Calculated properties

- tetragonal VTa2B2 (P4/mbm): GGA-PBEsol volume 11.5 Å³ per atom
- hexagonal SrHOI (P63mc), under biaxial strain of -2% in the (0001) plane: GGA-PBEsol volume 21.2 Å³ per atom
- Ga3AlPAs3 (Pmm2), +1.5% biaxial strain in the (001) plane: r²SCAN volume 22.5 Å³ per atom
- Ca5TeSe4 (Immm), at 1.5 GPa: rev-vdW-DF2 volume 26.2 Å³ per atom
- RbMgSbBr6 (P312): r²SCAN+D3(BJ)-ATM volume 36.0 Å³ per atom
- Mg2Zn3STe4 (R3m): r²SCAN-L volume 28.1 Å³ per atom
- hexagonal MgB2: r²SCAN+D3(BJ) volume 9.4 Å³ per atom [experimental value: volume 9.68 Å³/atom (diffraction)]
- In2AlNSb2 (P3m1): r²SCAN volume 26.0 Å³ per atom
- cristobalite-type BAsO4 (I-4), +2.4% biaxial strain in the (110) plane: GGA-PBEsol volume 12.0 Å³ per atom [experimental value: unstrained BAsO4 (I-4): volume 11.26 Å³/atom (diffraction)]
- half-Heusler TiCoSb (F-43m), -1% uniaxial strain along [110]: GGA-PBEsol volume 16.3 Å³ per atom
- monoclinic Cs2ThPbS4 (P2/m): MS0 volume 32.3 Å³ per atom
- rhombohedral InGeTe2 (R-3m): BEEF-vdW volume 30.2 Å³ per atom
- CuAu-I ordered InGaAs2 (P-4m2), +1% uniaxial strain along [001]: MS2 volume 25.4 Å³ per atom
- trigonal In2GaN3 (P-3m1), -0.75% [0001] uniaxial strain: DFT-LDA volume 11.1 Å³ per atom
- trigonal NbMoN (P31m): r²SCAN volume 12.8 Å³ per atom
- monoclinic Li3VO4 (C2/m): MACE-MPA-0 (machine-learned potential) volume 8.9 Å³ per atom [experimental value: Li3VO4 (Pmn21): volume 10.65 Å³/atom (diffraction)]
- hexagonal Ru5Al (P-62m): r²SCAN volume 13.6 Å³ per atom
- monoclinic Ba2SrB2O6 (C2/m): GGA-PBEsol volume 14.4 Å³ per atom
- tetragonal Bi2O2Se (I4/mmm): PET-OMAD-S (machine-learned potential) volume 18.2 Å³ per atom [experimental value: volume 18.49 Å³/atom (diffraction)]
- La2CuOsSi6 (Amm2): PET-OMAD-S (machine-learned potential) volume 17.4 Å³ per atom
- tetragonal Bi2O3 (P-421c): SevenNet-l3i5 (machine-learned potential) volume 18.5 Å³ per atom [experimental value: volume 16.88 Å³/atom (diffraction)]
- trigonal InGa4BSb6 (P3m1): r²SCAN+D3(BJ) volume 27.6 Å³ per atom
- ZnPbSn2P3Sb (P1), +1% biaxial strain in the (100) plane: r²SCAN volume 27.6 Å³ per atom
- B2 MnPd, under biaxial strain of +2% in the (110) plane: r²SCAN (remark: not the ground state) volume 15.3 Å³ per atom [experimental value: unstrained MnPd (Pm-3m): volume 15.63 Å³/atom (diffraction)]
- monoclinic HgAl2PbBr4 (C2/m): GGA-PBEsol volume 31.2 Å³ per atom
- hexagonal CuZnAs (P63mc): DFT-LDA volume 16.9 Å³ per atom
- trigonal TiSi2C3 (P3m1), under biaxial strain of +0.5% in the (10-10) plane: rSCAN volume 11.3 Å³ per atom
- rhombohedral ordered Hg0.5Cd0.5S0.5Te0.5 (R3m): r²SCAN volume 30.4 Å³ per atom
- tetragonal CuScTe2 (I-42d): HISS volume 30.8 Å³ per atom
- trigonal Li6NI3 (P-3m1): PBEsol+D3(BJ) volume 18.3 Å³ per atom
- trigonal LaY2NC2 (P-3m1), under biaxial strain of -1% in the (0001) plane: GGA-PBEsol volume 16.3 Å³ per atom
- tetragonal ordered HgS0.8Se0.2 (I4/mmm): PET-OMAD-S (machine-learned potential) volume 20.8 Å³ per atom